Relaxed structures from a DFT study of Ag on Ta's site in Ta3N5 (Cmcm)

They can include metastable forms and reference structures, such as a clean host or a free molecule. Learned potentials proposed many of the starting structures, and made any amorphous part.

A periodic cell (AgN50Ta29, charge -2, atomic moments summing to 1.6 μB), relaxed in r2SCAN with forces of up to 0.15 eV/Å left:
80
Lattice="0 -10.2616 0 0 0 10.2984 -9.6807 -5.1308 0" pbc="T T T"
Ta -7.735 -11.633 0.611
Ta -3.862 -11.631 0.624
Ta -9.678 -6.498 0.616
Ta -5.812 -6.501 0.626
Ta -1.937 -6.504 0.613
N -0.001 -7.085 0.728
N -5.801 -12.23 0.756
N -7.749 -7.093 0.765
N -3.881 -7.099 0.755
N -1.935 -1.963 0.765
N -7.753 -9.79 1.233
N -3.892 -9.779 1.23
N -0.004 -9.772 1.204
N -1.937 -4.658 1.231
N -5.797 -4.647 1.23
N -0.006 -2.487 2.545
N -7.733 -12.682 2.562
Ta -7.771 -8.258 2.578
Ta -3.898 -8.238 2.569
Ta -0.015 -8.219 2.568
N -5.822 -7.562 2.563
N -1.958 -7.554 2.563
Ta -5.813 -3.105 2.576
Ta -1.939 -3.124 2.578
N -3.868 -2.425 2.567
N -0.001 -9.822 3.729
N -7.713 -9.788 3.928
N -3.878 -9.779 3.92
N -1.968 -4.657 3.925
N -5.8 -4.646 3.922
N -0.003 -7.019 4.31
N -5.786 -12.228 4.368
N -7.754 -7.096 4.37
N -3.9 -7.093 4.365
N -1.927 -1.97 4.375
Ta -7.742 -11.664 4.547
Ta -3.851 -11.632 4.534
Ta -5.825 -6.495 4.537
Ta -1.942 -6.529 4.548
Ta -9.676 -6.43 4.534
Ta -1.924 -3.775 5.748
Ta -7.747 -8.907 5.751
Ta -3.888 -8.892 5.758
Ag -0.005 -8.88 5.815
Ta -5.792 -3.757 5.769
N -7.651 -13.354 5.92
N -9.674 -8.384 5.921
N -5.814 -8.273 5.912
N -2.031 -8.216 5.928
N -3.854 -3.143 5.911
N -7.708 -10.739 6.386
N -3.857 -10.744 6.378
N -9.667 -5.777 6.361
N -5.816 -5.613 6.378
N -1.963 -5.607 6.386
N -5.768 -12.969 7.749
Ta -7.723 -12.286 7.705
Ta -3.846 -12.282 7.725
N -7.734 -7.868 7.745
Ta -9.668 -7.17 7.715
Ta -5.808 -7.153 7.73
Ta -1.929 -7.155 7.71
N -1.93 -2.725 7.739
N -9.673 -12.822 7.845
N -3.902 -7.842 7.757
N -7.7 -10.742 9.075
N -3.862 -10.744 9.073
N -9.674 -5.621 9.064
N -5.808 -5.614 9.073
N -1.972 -5.611 9.076
N -7.727 -13.434 9.544
N -1.947 -8.306 9.543
N -9.679 -8.311 9.575
N -5.816 -8.287 9.562
N -3.861 -3.155 9.559
Ta -7.749 -8.898 9.678
Ta -3.883 -8.89 9.673
Ta -0.002 -8.89 9.656
Ta -5.803 -3.761 9.678
Ta -1.938 -3.768 9.678

A periodic cell (AgN50Ta29), relaxed in r2SCAN with forces of up to 0.17 eV/Å left:
80
Lattice="0 -10.2616 0 0 0 10.2984 -9.6807 -5.1308 0" pbc="T T T"
Ta -7.739 -11.625 0.611
Ta -3.868 -11.632 0.616
Ta -9.677 -6.509 0.644
Ta -5.806 -6.5 0.617
Ta -1.936 -6.496 0.611
N -0.002 -7.096 0.742
N -5.809 -12.232 0.755
N -7.744 -7.096 0.761
N -3.873 -7.101 0.754
N -1.939 -1.966 0.762
N -7.753 -9.78 1.222
N -3.875 -9.781 1.222
N -5.811 -4.648 1.224
N -1.928 -4.647 1.222
N -0.005 -9.779 1.269
N -7.751 -12.664 2.578
Ta -7.759 -8.256 2.569
Ta -3.884 -8.242 2.563
Ta -0.015 -8.223 2.566
N -5.812 -7.576 2.565
N -1.943 -7.528 2.575
Ta -5.825 -3.109 2.57
Ta -1.945 -3.12 2.57
N -3.878 -2.445 2.569
N -0.004 -2.444 2.559
N -7.772 -9.791 3.927
N -3.869 -9.789 3.914
N -0.013 -9.774 3.86
N -5.814 -4.653 3.919
N -1.91 -4.658 3.924
N -5.795 -12.234 4.38
N -7.745 -7.11 4.37
N -3.892 -7.107 4.38
N -0.005 -7.12 4.428
N -1.932 -1.981 4.376
Ta -7.715 -11.65 4.545
Ta -3.853 -11.647 4.521
Ta -5.82 -6.505 4.524
Ta -1.969 -6.513 4.544
Ta -9.675 -6.508 4.562
Ta -7.745 -8.9 5.762
Ta -3.898 -8.927 5.753
Ag -0.009 -8.818 5.763
Ta -5.789 -3.788 5.77
Ta -1.929 -3.766 5.764
N -7.686 -13.401 5.911
N -9.672 -8.286 5.902
N -5.816 -8.298 5.911
N -1.999 -8.259 5.92
N -3.855 -3.167 5.905
N -9.664 -5.659 6.346
N -3.867 -10.762 6.369
N -7.699 -10.744 6.383
N -5.8 -5.628 6.37
N -1.977 -5.61 6.381
N -5.786 -12.969 7.721
Ta -7.716 -12.283 7.712
Ta -3.846 -12.287 7.724
N -7.743 -7.841 7.733
N -3.883 -7.842 7.725
Ta -5.803 -7.157 7.728
Ta -1.936 -7.153 7.718
Ta -9.667 -7.103 7.729
N -1.919 -2.696 7.723
N -9.673 -12.918 7.759
N -7.745 -10.74 9.069
N -3.861 -10.749 9.07
N -9.676 -5.598 9.091
N -5.808 -5.618 9.069
N -1.933 -5.608 9.067
N -7.739 -13.424 9.539
N -9.68 -8.272 9.544
N -5.807 -8.297 9.546
N -1.935 -8.29 9.539
N -3.866 -3.167 9.54
Ta -7.748 -8.889 9.668
Ta -3.875 -8.893 9.671
Ta 0 -8.881 9.681
Ta -5.81 -3.763 9.677
Ta -1.935 -3.76 9.675

A periodic cell (AgN50Ta29, charge -3, atomic moments summing to 0.8 μB), relaxed in r2SCAN with forces of up to 0.11 eV/Å left:
80
Lattice="0 -10.2616 0 0 0 10.2984 -9.6807 -5.1308 0" pbc="T T T"
Ta -7.733 -11.64 0.615
Ta -3.857 -11.631 0.633
Ta -9.675 -6.485 0.593
Ta -5.813 -6.5 0.635
Ta -1.934 -6.507 0.617
N 0 -7.081 0.735
N -5.796 -12.23 0.762
N -7.752 -7.088 0.769
N -3.883 -7.098 0.76
N -1.928 -1.958 0.77
N -9.679 -14.891 1.15
N -7.747 -9.795 1.237
N -3.898 -9.78 1.237
N -1.941 -4.662 1.237
N -5.787 -4.648 1.236
N -0.002 -2.515 2.545
N -7.725 -12.697 2.566
Ta -7.768 -8.268 2.58
Ta -3.897 -8.239 2.574
Ta -0.012 -8.231 2.568
N -5.821 -7.561 2.561
N -1.957 -7.57 2.565
Ta -5.807 -3.106 2.582
Ta -1.936 -3.134 2.582
N -3.862 -2.422 2.565
N -0.002 -9.89 3.629
N -7.696 -9.791 3.932
N -3.873 -9.768 3.93
N -1.983 -4.662 3.931
N -5.802 -4.637 3.93
N 0 -7.014 4.288
N -5.777 -12.214 4.36
N -7.75 -7.096 4.366
N -3.904 -7.078 4.356
N -1.931 -1.971 4.372
Ta -3.848 -11.617 4.544
Ta -5.827 -6.485 4.546
Ta -9.676 -6.446 4.501
Ta -7.745 -11.675 4.571
Ta -1.935 -6.544 4.574
Ag -0.004 -8.993 5.686
Ta -7.75 -8.91 5.749
Ta -1.925 -3.777 5.744
Ta -3.881 -8.86 5.775
Ta -5.797 -3.727 5.78
N -7.621 -13.307 5.942
N -9.676 -8.421 5.92
N -5.818 -8.258 5.912
N -2.061 -8.173 5.945
N -3.854 -3.128 5.915
N -9.672 -5.817 6.339
N -7.712 -10.727 6.399
N -3.849 -10.732 6.384
N -5.828 -5.601 6.383
N -1.956 -5.594 6.397
Ta -7.743 -12.292 7.704
Ta -3.846 -12.274 7.729
N -7.737 -7.872 7.748
Ta -9.673 -7.181 7.7
Ta -1.916 -7.16 7.708
Ta -5.817 -7.145 7.731
N -1.936 -2.732 7.747
N -5.755 -12.97 7.771
N -3.923 -7.841 7.779
N -9.677 -12.757 7.903
N -9.675 -5.623 9.037
N -7.68 -10.741 9.087
N -3.868 -10.739 9.081
N -5.805 -5.61 9.079
N -1.996 -5.611 9.087
N -7.718 -13.437 9.549
N -1.958 -8.311 9.546
Ta -0.004 -8.877 9.617
N -5.825 -8.28 9.575
N -0.001 -3.187 9.579
N -3.855 -3.147 9.574
Ta -7.752 -8.899 9.681
Ta -3.893 -8.884 9.675
Ta -5.798 -3.756 9.678
Ta -1.94 -3.771 9.68

A periodic cell (AgN50Ta29, charge -1, atomic moments summing to 0.8 μB), relaxed in r2SCAN with forces of up to 0.16 eV/Å left:
80
Lattice="0 -10.2616 0 0 0 10.2984 -9.6807 -5.1308 0" pbc="T T T"
Ta -7.733 -11.632 0.612
Ta -3.861 -11.633 0.622
Ta -9.675 -6.505 0.618
Ta -5.81 -6.503 0.621
Ta -1.937 -6.503 0.616
N 0 -7.093 0.731
N -5.802 -12.233 0.759
N -7.747 -7.097 0.763
N -3.878 -7.103 0.758
N -1.934 -1.967 0.766
N -7.751 -9.788 1.225
N -3.882 -9.783 1.229
N -0.003 -9.778 1.222
N -5.803 -4.651 1.228
N -1.932 -4.656 1.225
Ta -0.013 -8.23 2.548
N -0.004 -2.483 2.543
N -7.747 -12.672 2.575
Ta -7.766 -8.269 2.571
Ta -3.889 -8.243 2.565
N -5.816 -7.582 2.566
N -1.943 -7.54 2.574
Ta -5.819 -3.111 2.571
Ta -1.938 -3.133 2.572
N -3.872 -2.446 2.57
N -0.003 -9.852 3.711
N -7.773 -9.806 3.929
N -3.862 -9.786 3.921
N -5.817 -4.652 3.923
N -1.906 -4.674 3.928
N -5.79 -12.228 4.373
N -0.004 -7.159 4.418
N -7.748 -7.115 4.368
N -3.895 -7.097 4.371
N -1.93 -1.986 4.374
Ta -3.849 -11.642 4.526
Ta -9.675 -6.488 4.534
Ta -5.826 -6.503 4.531
Ta -7.72 -11.675 4.563
Ta -1.964 -6.537 4.565
Ag -0.008 -8.89 5.688
Ta -7.749 -8.911 5.752
Ta -3.891 -8.911 5.762
Ta -5.788 -3.774 5.774
Ta -1.921 -3.777 5.753
N -7.661 -13.381 5.933
N -9.671 -8.323 5.909
N -5.818 -8.289 5.91
N -2.022 -8.24 5.942
N -3.85 -3.161 5.906
N -9.672 -5.69 6.327
N -3.867 -10.759 6.372
N -7.697 -10.745 6.39
N -5.803 -5.624 6.373
N -1.974 -5.611 6.39
N -5.771 -12.977 7.74
Ta -7.724 -12.293 7.716
Ta -3.844 -12.288 7.721
N -7.741 -7.849 7.738
N -3.897 -7.849 7.747
Ta -5.806 -7.157 7.725
Ta -1.926 -7.16 7.725
Ta -9.668 -7.124 7.72
N -1.92 -2.708 7.731
N -9.673 -12.841 7.843
N -3.862 -10.752 9.074
N -7.719 -10.743 9.074
N -9.671 -5.605 9.068
N -5.804 -5.62 9.073
N -1.954 -5.61 9.076
N -7.723 -13.431 9.549
N -9.678 -8.282 9.545
N -1.949 -8.303 9.549
Ta -0.001 -8.871 9.648
N -5.815 -8.294 9.556
N -3.858 -3.163 9.552
Ta -7.747 -8.896 9.666
Ta -3.883 -8.896 9.671
Ta -5.801 -3.765 9.675
Ta -1.936 -3.765 9.674

A periodic cell (AgN50Ta29, charge +2), relaxed in r2SCAN with forces of up to 1.02 eV/Å left:
80
Lattice="0 -10.2616 0 0 0 10.2984 -9.6807 -5.1308 0" pbc="T T T"
Ta -7.737 -11.626 0.6
Ta -3.867 -11.63 0.595
Ta -9.6 -6.471 0.592
Ta -5.742 -6.481 0.604
N -9.662 -12.231 0.749
N -5.802 -12.225 0.741
N -7.684 -7.088 0.735
Ta -1.912 -6.512 0.689
N -1.89 -1.963 0.715
N -3.841 -7.112 0.768
N -9.653 -14.906 1.166
N -7.701 -9.764 1.206
N -3.874 -9.782 1.215
N -5.819 -4.647 1.206
N -1.967 -4.641 1.245
Ta -7.635 -8.256 2.549
N -9.64 -7.526 2.502
Ta -5.825 -3.106 2.548
Ta -1.989 -3.076 2.524
N -3.861 -2.413 2.527
Ta -9.664 -13.43 2.632
N -7.74 -12.72 2.559
Ta -3.826 -8.294 2.612
N -5.738 -7.579 2.584
N -1.924 -7.572 2.551
N -0.019 -9.839 3.9
N -7.694 -9.728 3.925
N -5.695 -4.642 3.892
N -1.903 -4.564 3.883
N -3.74 -9.792 3.955
Ta -9.64 -6.565 4.216
N -5.794 -12.232 4.321
N -7.684 -7.033 4.342
N -0.009 -6.954 4.251
Ta -1.88 -6.36 4.379
N -1.934 -1.989 4.375
Ta -7.767 -11.632 4.533
Ta -3.889 -11.644 4.517
N -3.779 -7.177 4.488
Ta -5.741 -6.453 4.504
Ta -7.818 -8.842 5.722
Ta -5.788 -3.731 5.748
Ta -4.078 -8.908 5.81
Ta -1.918 -3.694 5.796
Ag -9.621 -13.959 5.875
N -7.617 -13.276 5.885
N -5.873 -8.345 5.912
N -9.679 -7.974 5.908
N -3.827 -3.157 5.89
N -1.865 -5.673 6.271
N -5.821 -5.616 6.34
N -4.173 -10.79 6.351
N -7.901 -10.666 6.368
N -1.753 -9.745 6.443
N -1.32 -10.713 6.9
N -3.748 -7.83 7.55
N -5.774 -12.98 7.729
Ta -3.901 -12.294 7.711
Ta -7.75 -12.237 7.664
N -7.716 -7.748 7.735
Ta -5.775 -7.096 7.733
N -0.034 -7.654 7.79
Ta -1.88 -6.935 7.836
N -1.946 -2.874 7.754
Ta -9.658 -7.208 7.882
N -3.764 -10.748 9.045
N -9.576 -5.577 8.982
N -7.652 -10.719 9.061
N -5.723 -5.6 9.057
N -1.911 -5.571 9.126
N -7.735 -13.388 9.497
N -9.638 -8.302 9.521
N -5.724 -8.285 9.473
N -1.926 -8.269 9.553
N -3.878 -3.145 9.569
Ta -9.665 -13.953 9.671
Ta -7.644 -8.893 9.661
Ta -3.809 -8.911 9.696
Ta -5.819 -3.734 9.671
Ta -1.972 -3.696 9.721

A periodic cell (AgN50Ta29, charge +1, atomic moments summing to 0.7 μB), relaxed in r2SCAN with forces of up to 0.70 eV/Å left:
80
Lattice="0 -10.2616 0 0 0 10.2984 -9.6807 -5.1308 0" pbc="T T T"
Ta -7.704 -11.669 0.624
Ta -3.875 -11.635 0.638
Ta -5.798 -6.502 0.643
Ta -1.969 -6.534 0.625
N -0.002 -7.097 0.726
Ta -9.675 -6.515 0.658
N -5.796 -12.256 0.771
N -7.747 -7.104 0.769
N -3.883 -7.125 0.762
N -1.933 -1.975 0.772
N -7.727 -9.816 1.239
N -3.865 -9.794 1.244
N -0.002 -9.779 1.155
N -5.814 -4.662 1.244
N -1.97 -4.683 1.242
N -7.729 -12.699 2.55
Ta -0.01 -8.168 2.512
N -1.96 -7.56 2.548
N -0.002 -2.522 2.494
Ta -7.669 -8.314 2.552
Ta -3.869 -8.274 2.592
N -5.785 -7.589 2.566
Ta -2.029 -3.185 2.552
Ta -5.837 -3.144 2.599
N -3.897 -2.46 2.579
N -9.674 -15.026 3.709
N -7.713 -9.795 3.946
N -3.903 -9.799 3.945
N -5.796 -4.67 3.947
N -1.943 -4.655 3.95
N -0.003 -7.051 4.237
N -7.709 -7.14 4.342
Ta -0.007 -1.674 4.335
N -5.827 -12.258 4.41
N -3.858 -7.129 4.405
N -1.972 -1.987 4.359
Ta -3.903 -11.65 4.541
Ta -7.788 -11.67 4.567
Ta -5.78 -6.519 4.551
Ta -1.893 -6.536 4.56
N -9.58 -15.21 4.988
Ta -7.716 -8.882 5.757
Ta -3.866 -8.913 5.79
Ta -5.821 -3.779 5.803
Ta -1.966 -3.749 5.767
N -5.811 -8.311 5.932
N -9.677 -8.108 5.935
N -3.868 -3.177 5.929
N -7.697 -13.359 5.989
N -1.978 -8.233 5.984
N -3.83 -10.764 6.388
N -7.797 -10.711 6.386
Ag -0.005 -8.756 6.36
N -5.836 -5.634 6.387
N -1.912 -5.579 6.385
Ta -3.861 -12.281 7.749
Ta -7.685 -12.224 7.738
Ta -1.981 -7.092 7.736
N -5.76 -12.977 7.764
N -7.734 -7.863 7.771
N -3.915 -7.844 7.767
Ta -5.803 -7.156 7.755
N -1.942 -2.728 7.766
Ta -9.671 -7.305 7.945
N 0 -7.466 7.966
N -9.676 -5.622 8.93
N -3.869 -10.759 9.092
N -7.585 -10.734 9.099
N -5.811 -5.63 9.09
N -2.08 -5.603 9.099
N -7.734 -13.436 9.541
N -1.943 -8.313 9.538
N -5.795 -8.298 9.581
N -3.885 -3.165 9.582
N 0 -3.217 9.579
Ta -7.665 -8.915 9.706
Ta -3.866 -8.905 9.69
Ta -0.005 -8.879 9.652
Ta -5.82 -3.78 9.689
Ta -2.023 -3.784 9.707

A periodic cell (AgN50Ta29, charge +4), relaxed in r2SCAN with forces of up to 0.79 eV/Å left:
80
Lattice="0 -10.2616 0 0 0 10.2984 -9.6807 -5.1308 0" pbc="T T T"
Ta -7.732 -11.627 0.593
Ta -3.877 -11.627 0.591
Ta -9.614 -6.487 0.62
Ta -5.748 -6.478 0.607
N -5.808 -12.239 0.737
N -7.693 -7.099 0.746
Ta -1.925 -6.508 0.673
N -1.904 -1.964 0.728
N -9.664 -12.253 0.756
N -3.841 -7.105 0.765
N -9.664 -14.918 1.224
N -7.661 -9.774 1.206
N -3.847 -9.779 1.212
N -5.849 -4.644 1.211
N -1.985 -4.631 1.232
Ta -7.63 -8.26 2.535
N -9.65 -7.527 2.53
N -1.915 -7.538 2.549
Ta -2.004 -3.073 2.531
Ta -9.661 -13.386 2.607
N -7.749 -12.675 2.576
Ta -3.816 -8.293 2.601
N -5.73 -7.595 2.586
Ta -5.832 -3.116 2.556
N -3.887 -2.418 2.554
N -7.798 -9.739 3.917
N -5.679 -4.647 3.899
N -1.864 -4.559 3.887
N -9.573 -14.929 3.98
N -3.752 -9.788 3.953
Ta -9.618 -6.593 4.246
N -7.677 -7.051 4.337
N -5.816 -12.23 4.369
N -0.038 -7.062 4.351
Ta -1.896 -6.359 4.388
N -1.937 -1.965 4.38
Ta -7.751 -11.618 4.495
Ta -3.89 -11.639 4.514
N -3.772 -7.177 4.496
Ta -5.744 -6.466 4.492
Ta -7.817 -8.853 5.736
Ag -9.608 -13.958 5.817
Ta -4.093 -8.89 5.801
Ta -5.772 -3.772 5.766
Ta -1.921 -3.672 5.789
N -7.637 -13.314 5.869
N -5.88 -8.349 5.894
N -9.666 -7.965 5.895
N -3.831 -3.171 5.902
N -5.833 -5.636 6.337
N -1.876 -5.648 6.275
N -4.119 -10.787 6.365
N -7.841 -10.686 6.359
N -1.905 -9.779 6.43
N -1.094 -10.542 6.709
N -3.75 -7.802 7.54
N -5.798 -12.981 7.714
Ta -3.907 -12.291 7.725
Ta -7.744 -12.239 7.663
N -7.705 -7.779 7.738
N -0.036 -7.738 7.675
Ta -5.776 -7.103 7.748
N -1.931 -2.727 7.733
Ta -1.892 -6.927 7.815
Ta -9.644 -7.223 7.918
N -9.607 -5.596 9.011
N -7.7 -10.728 9.059
N -3.785 -10.743 9.057
N -5.739 -5.609 9.063
N -1.89 -5.558 9.106
N -7.757 -13.398 9.491
N -9.641 -8.311 9.535
N -5.715 -8.294 9.481
N -1.906 -8.244 9.532
N -3.887 -3.156 9.548
Ta -9.666 -13.974 9.704
Ta -7.632 -8.898 9.662
Ta -3.798 -8.903 9.698
Ta -5.836 -3.74 9.671
Ta -1.986 -3.694 9.734

A periodic cell (AgN50Ta29, charge +3, atomic moments summing to 0.8 μB), relaxed in r2SCAN with forces of up to 0.83 eV/Å left:
80
Lattice="0 -10.2616 0 0 0 10.2984 -9.6807 -5.1308 0" pbc="T T T"
Ta -7.733 -11.628 0.591
Ta -3.871 -11.631 0.587
Ta -9.608 -6.481 0.599
Ta -5.746 -6.48 0.6
N -9.663 -12.243 0.747
N -5.805 -12.233 0.735
N -7.689 -7.094 0.736
Ta -1.923 -6.511 0.676
N -1.897 -1.966 0.716
N -3.844 -7.111 0.76
N -9.665 -14.914 1.189
N -7.681 -9.77 1.201
N -3.861 -9.783 1.208
N -5.836 -4.647 1.203
N -1.982 -4.638 1.233
Ta -7.631 -8.258 2.535
N -1.921 -7.554 2.541
N -9.644 -7.53 2.509
Ta -5.827 -3.111 2.547
Ta -1.997 -3.078 2.521
N -3.873 -2.422 2.532
Ta -9.662 -13.402 2.609
N -7.744 -12.693 2.563
Ta -3.821 -8.296 2.602
N -5.734 -7.589 2.578
N -9.637 -14.96 3.918
N -3.752 -9.794 3.944
N -7.749 -9.738 3.914
N -5.687 -4.649 3.89
N -1.872 -4.566 3.881
Ta -9.629 -6.588 4.222
N -5.804 -12.232 4.337
N -7.679 -7.046 4.336
N -0.024 -7.027 4.3
Ta -1.885 -6.364 4.379
N -1.936 -1.982 4.374
Ta -7.756 -11.628 4.507
Ta -3.89 -11.643 4.513
N -3.774 -7.181 4.487
Ta -5.741 -6.465 4.492
Ta -7.821 -8.853 5.724
Ag -9.591 -13.978 5.841
Ta -4.089 -8.901 5.798
Ta -5.784 -3.752 5.751
Ta -1.923 -3.688 5.789
N -7.621 -13.299 5.876
N -5.879 -8.354 5.897
N -9.674 -7.971 5.897
N -3.83 -3.168 5.892
N -1.874 -5.665 6.268
N -5.825 -5.63 6.33
N -4.138 -10.791 6.352
N -7.871 -10.679 6.359
N -1.773 -9.729 6.402
N -1.233 -10.653 6.815
N -3.747 -7.826 7.537
N -5.787 -12.981 7.72
Ta -3.909 -12.294 7.71
Ta -7.749 -12.242 7.66
N -7.711 -7.763 7.73
N -0.035 -7.696 7.737
Ta -5.774 -7.102 7.734
N -1.941 -2.805 7.741
Ta -1.883 -6.935 7.822
Ta -9.647 -7.218 7.896
N -3.77 -10.75 9.045
N -9.589 -5.586 8.99
N -7.672 -10.724 9.056
N -5.73 -5.607 9.054
N -1.899 -5.566 9.11
N -7.745 -13.394 9.492
N -9.639 -8.309 9.522
N -5.72 -8.291 9.47
N -1.921 -8.258 9.54
N -3.884 -3.153 9.556
Ta -9.667 -13.959 9.682
Ta -7.637 -8.896 9.657
Ta -3.804 -8.911 9.691
Ta -5.828 -3.739 9.666
Ta -1.981 -3.696 9.719

A periodic cell (AgN50Ta29, charge +3, atomic moments summing to 0.8 μB), relaxed in r2SCAN with forces of up to 0.65 eV/Å left:
80
Lattice="0 -10.2616 0 0 0 10.2984 -9.6807 -5.1308 0" pbc="T T T"
Ta -7.732 -11.626 0.594
Ta -3.871 -11.627 0.594
Ta -9.607 -6.474 0.605
Ta -5.748 -6.478 0.607
N -9.664 -12.238 0.746
N -5.803 -12.234 0.741
N -7.689 -7.092 0.746
Ta -1.924 -6.507 0.681
N -1.896 -1.959 0.724
N -3.845 -7.104 0.773
N -9.664 -14.906 1.185
N -7.678 -9.771 1.207
N -3.858 -9.78 1.217
N -5.838 -4.645 1.211
N -1.982 -4.63 1.237
Ta -7.63 -8.262 2.542
N -9.645 -7.532 2.517
N -1.92 -7.544 2.548
Ta -1.995 -3.076 2.527
N -3.873 -2.417 2.544
Ta -9.664 -13.402 2.603
N -7.747 -12.692 2.572
Ta -3.819 -8.292 2.608
N -5.734 -7.593 2.589
Ta -5.829 -3.111 2.553
N -9.651 -14.971 3.888
N -7.757 -9.745 3.921
N -5.691 -4.645 3.897
N -1.867 -4.562 3.886
N -3.739 -9.791 3.955
Ta -9.627 -6.592 4.23
N -5.803 -12.228 4.346
N -7.679 -7.048 4.342
N -0.029 -7.035 4.323
Ta -1.89 -6.36 4.391
N -1.936 -1.982 4.385
Ta -7.749 -11.635 4.522
Ta -3.886 -11.644 4.514
N -3.774 -7.178 4.494
Ta -5.745 -6.461 4.499
Ta -7.821 -8.857 5.731
Ag -9.652 -13.925 5.789
Ta -4.09 -8.897 5.806
Ta -5.79 -3.749 5.763
Ta -1.923 -3.682 5.793
N -7.624 -13.309 5.892
N -5.877 -8.352 5.897
N -9.669 -7.986 5.905
N -3.83 -3.165 5.903
N -1.881 -5.655 6.278
N -5.826 -5.631 6.339
N -4.139 -10.791 6.362
N -7.864 -10.684 6.368
N -1.869 -9.79 6.451
N -1.09 -10.579 6.739
N -3.755 -7.821 7.545
N -5.789 -12.986 7.73
Ta -7.755 -12.251 7.662
Ta -3.91 -12.292 7.72
N -7.702 -7.773 7.736
Ta -5.773 -7.098 7.74
N -1.935 -2.753 7.741
N -0.045 -7.677 7.756
Ta -1.888 -6.927 7.83
Ta -9.641 -7.226 7.906
N -9.597 -5.589 8.995
N -7.665 -10.725 9.062
N -3.781 -10.744 9.056
N -5.73 -5.604 9.064
N -1.902 -5.554 9.118
N -7.748 -13.397 9.499
N -9.636 -8.311 9.529
N -5.719 -8.287 9.484
N -1.926 -8.248 9.55
N -3.881 -3.151 9.559
Ta -9.672 -13.956 9.674
Ta -7.632 -8.899 9.662
Ta -3.808 -8.906 9.7
Ta -5.828 -3.735 9.671
Ta -1.979 -3.69 9.731

A periodic cell (AgN50Ta29, charge -3, atomic moments summing to 0.8 μB), relaxed in r2SCAN with forces of up to 0.17 eV/Å left:
80
Lattice="0 -10.2616 0 0 0 10.2984 -9.6807 -5.1308 0" pbc="T T T"
Ta -7.737 -11.618 0.62
Ta -3.861 -11.624 0.629
Ta -5.814 -6.49 0.626
Ta -1.933 -6.512 0.607
Ta -0.006 -1.35 0.61
N -9.679 -12.211 0.739
N -5.801 -12.209 0.751
N -7.755 -7.078 0.757
N -3.887 -7.095 0.752
N -1.935 -1.968 0.753
N -7.768 -9.765 1.238
N -3.904 -9.769 1.227
N -0.025 -9.767 1.204
N -1.954 -4.674 1.232
N -5.8 -4.638 1.228
N -7.716 -12.668 2.55
N -3.866 -2.42 2.538
Ta -7.777 -8.226 2.593
Ta -3.901 -8.223 2.576
Ta -0.007 -8.203 2.608
N -1.964 -7.587 2.563
N -5.835 -7.53 2.566
Ta -5.805 -3.09 2.57
Ta -1.95 -3.135 2.574
N -0.016 -2.46 2.555
N -9.607 -14.925 3.789
N -3.87 -9.755 3.917
N -7.673 -9.731 3.934
N -2.005 -4.661 3.922
N -5.795 -4.622 3.922
N -9.669 -12.046 4.219
N -5.773 -12.19 4.335
N -1.96 -1.984 4.342
N -3.909 -7.074 4.356
N -7.778 -7.043 4.396
Ta -7.753 -11.628 4.531
Ta -3.856 -11.595 4.541
Ta -5.834 -6.474 4.548
Ta -0.046 -1.28 4.529
Ta -1.909 -6.567 4.57
Ta -1.94 -3.787 5.719
Ta -5.792 -3.71 5.749
Ta -7.755 -8.872 5.758
Ta -3.85 -8.837 5.766
N -7.613 -13.218 5.884
N -5.807 -8.236 5.911
N -2.001 -8.188 5.899
N -0.011 -3.299 5.937
N -3.868 -3.128 5.91
Ag -9.376 -14.3 6.054
N -7.717 -10.687 6.392
N -3.854 -10.722 6.372
N -5.846 -5.574 6.382
N -1.945 -5.601 6.392
N -0.436 -0.756 6.356
Ta -3.854 -12.27 7.726
Ta -7.732 -12.244 7.702
N -7.749 -7.814 7.741
Ta -1.908 -7.178 7.668
Ta -5.816 -7.134 7.724
Ta -0.045 -2.077 7.715
N -5.774 -12.95 7.76
N -3.901 -7.833 7.756
N -1.971 -2.785 7.759
N -9.655 -12.816 7.871
N -9.64 -5.622 9.048
N -7.687 -10.717 9.08
N -3.861 -10.734 9.068
N -5.807 -5.597 9.073
N -1.977 -5.629 9.075
N -1.946 -8.319 9.538
N -7.723 -13.411 9.556
N -5.821 -8.271 9.552
N -0.014 -3.192 9.574
N -3.872 -3.146 9.57
Ta -9.676 -14.012 9.656
Ta -7.755 -8.877 9.687
Ta -3.882 -8.882 9.668
Ta -1.956 -3.784 9.672
Ta -5.809 -3.745 9.674
